{"compound": "Sc₄ZrN₄", "space_group": "R3̄m", "method": "r2SCANh", "mean atomic volume [Å³ per atom]": 13.0}
{"compound": "(101̄1) Ir₂Ge₃ surface", "space_group": "P6₃/mmc", "method": "r2SCAN", "surface energy σ [J/m2]": 1.29}
{"compound": "Zn₁₆Ti₁₆O₄₇Se", "space_group": "P1", "method": "r2SCANh", "mean atomic volume [Å³ per atom]": 10.4}
{"compound": "ordered In₀.₁₂₅Ga₀.₈₇₅Sb", "space_group": "F4̄3m", "system": "Beᵢ", "method": "r2SCAN+rVV10", "Be binding energy (one added atom) [eV]": -2.78, "relaxation volume of one Be interstitial [Å3]": 27.5, "change in total magnetization of the cell upon insertion of one Be atom [μB]": 0.00}
{"compound": "Pd2AuTe6", "space_group": "P-31m", "system": "(0001) surface", "method": "optB86b-vdW", "workfunction [eV]": 4.95}
{"compound": "(101̄10) Zr₅C₃N₂ surface", "space_group": "R3̄m", "method": "r2SCAN", "r2SCAN-calculated hydrogen adsorption energy ΔE_H [eV]": -0.31}
{"compound": "Y₂In", "space_group": "P6₃/mmc", "system": "V_Y (q = 0)", "method": "r2SCAN", "total magnetic moment difference (cell with one vacancy minus perfect cell) [μB]": -2.61}
{"compound": "Gd₃ScMo₆O₂₄", "space_group": "P1", "method": "r2SCAN", "bulk modulus K [GPa]": 67}
{"compound": "Cu₂TiTe₃", "space_group": "C2/m", "method": "r2SCAN", "enthalpy of formation [eV/atom]": -0.49}
{"compound": "ordered CdTe₀.₂₅S₀.₇₅", "space_group": "Pmm2", "method": "HSE06+D3", "mean atomic volume [Å³ per atom]": 26.5}
{"compound": "cadmium hydroxychloride (Cd(OH)Cl)", "space_group": "P6₃mc", "method": "r2SCAN+rVV10", "density ρ [g/cc]": 4.65, "energy above the convex hull of competing phases [meV per atom]": -36, "crystal binding energy relative to isolated atoms [eV/atom]": 3.29}
{"compound": "Y₂FeC₂", "space_group": "C2/m", "method": "r2SCAN+rVV10", "enthalpy of formation [eV/atom]": -0.36}
{"compound": "Sc3PS2", "space_group": "Immm", "system": "interstitial Be", "method": "r2SCAN", "Be binding energy (one added atom) [eV]": -2.69, "relaxation volume of one Be interstitial [Å3]": 6.2, "change in total magnetization of the cell upon insertion of one Be atom [μB]": 0.00}
{"compound": "indium monoxide (InO)", "space_group": "I4/mmm", "method": "a search for hops corrected in HSE06 (with a learned potential, which alone relaxed some or all structures)", "HSE06 diffusion barrier for interstitial copper along the most favourable path [eV]": 0.282}
{"compound": "(111̄) Tb₂Ir₂Ge surface", "space_group": "C2/c", "method": "r2SCAN", "r2SCAN-calculated oxygen adsorption energy ΔE_O [eV]": -2.49, "r2SCAN-calculated carbon adsorption energy ΔE_C [eV]": 2.00, "r2SCAN adsorption energy of C relative to that of O [eV]": 4.483}
{"compound": "BiInS3", "space_group": "Cmc21", "method": "an optimally tuned hybrid with spin-orbit coupling", "computed VBM–CBM gap [eV]": 1.76, "lab value": "BiInS3 (Pnma): band gap = 1.3 eV (film, 500 nm, optical absorption)"}
{"compound": "silver zinc tin sulfide (Ag₂ZnSnS₄)", "space_group": "I4̄", "method": "a fit to the RPA's screening (on r2SCAN's bands)", "inverse screening length [Å⁻¹]": 1.24}
{"compound": "FeRh₂Te₄", "space_group": "C2/m", "method": "r2SCAN+rVV10", "enthalpy of formation [eV/atom]": -0.25}
{"compound": "Mg₄Mn₅Te₃O₁₈", "space_group": "C2/c", "method": "r2SCAN+U", "elastic shear modulus [GPa]": 46, "modulus of elasticity [GPa]": 122}
{"compound": "Cs₃VSe₄", "space_group": "I4̄3m", "method": "r2SCAN, without spin-orbit coupling, over all directions", "m_e* [m0]": 1.47}
{"compound": "PrFe2GeC", "space_group": "Cmcm", "method": "r2SCAN", "remark": "4f moments left out", "magnetization M [μ_B/atom]": 0.00}
{"compound": "La2CuSnO6", "space_group": "P21/m", "method": "r2SCAN", "density ρ [g/cc]": 7.07, "energy above the convex hull of competing phases [meV per atom]": 19, "crystal binding energy relative to isolated atoms [eV/atom]": 5.82}
{"compound": "Fe₈Co₂Ge", "space_group": "P1̄", "method": "r2SCAN", "bulk modulus K [GPa]": 174}
{"compound": "TmCo2Ge2", "space_group": "I4/mmm", "method": "r2SCAN", "remark": "4f moments left out", "magnetization M [μ_B/atom]": 0.00}
{"compound": "HgZnO2", "space_group": "R-3m", "method": "r2SCAN", "density ρ [g/cc]": 9.20, "energy above the convex hull of competing phases [meV per atom]": 58, "crystal binding energy relative to isolated atoms [eV/atom]": 2.87}
{"compound": "NdNi₂Si₂", "space_group": "I4/mmm", "method": "r2SCAN", "bulk modulus K [GPa]": 136}
{"compound": "β-osmium tetraphosphide", "method": "HSE06", "magnetization M [μ_B/atom]": 0.00}
{"compound": "K₂SiAs₂", "space_group": "Ibam", "method": "r2SCAN+rVV10", "computed VBM–CBM gap [eV]": 1.30}
{"compound": "(211) B2 cobalt monosilicide surface", "method": "r2SCAN", "surface energy σ [J/m2]": 1.28}
{"compound": "NaGdO2", "space_group": "I41/amd", "method": "PBEsol ΔSCF, scaled to measurement", "est. first 4f-to-5d transition energy of Ce(III) in absorption [eV]": 3.10}
{"compound": "(130) YRhAg surface", "space_group": "Cmcm", "method": "r2SCAN", "surface energy σ [J/m2]": 1.11}
{"compound": "linzhiite (iron disilicide)", "method": "r2SCAN", "mean formation energy of a set of vacancies [eV]": 0.85}